DFT results

| crystal | space group | case | measured | method | remark | result |
|---|---|---|---|---|---|---|
| TiTaSe$_{2}$Te$_{2}$ | No. 6 | - | - | MACE-MPA-0 (machine-learned potential) | - | volume 27.6 Å³/atom |
| Co5Ni2Cu | P3m1 | - | - | r2SCAN | - | theoretical band gap 0.00 eV |
| Ge$_{5}$Si$_{2}$C | No. 156 | -0.5% biaxial strain in the (0001) plane | - | LDA | - | lattice constant a 3.736 Å; lattice constant c 12.38 Å; density 4.784 g/cm³; mean distance to the nearest neighbour 2.211 Å; shortest distance from Ge to its first shell of neighbours 2.232 Å; longest distance from Ge to its first shell of neighbours 2.441 Å |
| GaAlB$_{2}$N$_{4}$ | No. 8 | -3% uniaxial strain along [001] | - | MACE-MPA-0 (machine-learned potential) | - | volume 8.3 Å³/atom |
| β-Zr | - | - | volume 23.72 Å³/atom (diffraction) | MEAM (force field) | - | volume 22.9 Å³/atom |
| Hg$_{2}$Zn$_{4}$Se$_{3}$Te$_{3}$ | No. 156 | - | - | HSE06 | - | theoretical band gap 0.28 eV |
| Mg2Cd2SSeTe2 | Pmm2, orthorhombic | +1% (001) biaxial strain, out-of-plane dimension fixed | - | PBE | - | hole mass (harmonic mean over directions) 0.312 m_e; energy relative to the unstrained cell 1.413 meV/atom; mean in-plane stress, positive in tension 0.870 GPa |
| Ge | - | sheet | - | PBEsol | - | density of states within about 0.2 eV of the Fermi level 0.114 states/eV per atom; mean in-plane Young's modulus of the sheet 54.29 N/m |
| PdNi3Si4 | Pm | - | - | PBEsol | - | shortest distance from Ni to its first shell of neighbours 2.236 Å; longest distance from Ni to its first shell of neighbours 2.741 Å |
| LiPt$_{6}$Mg | No. 123 | on the lattice of LiPt6Zn | - | PBEsol | - | mean distance to the nearest neighbour 2.698 Å; mean distance from the Mg site to its 12 nearest neighbours 2.742 Å |
| Y$_{2}$InGaO$_{6}$ | No. 187 | +2.4% shear strain between [11-20] and [0001] | - | PBE | - | hole mass (harmonic mean over directions) 1.229 m_e; energy relative to the unstrained cell 1.893 meV/atom; shear stress 1.855 GPa |
| ZrAgZnC2 | I-4m2 | - | - | r2SCAN | without LO-TO splitting | top optical phonon 625 cm-1 |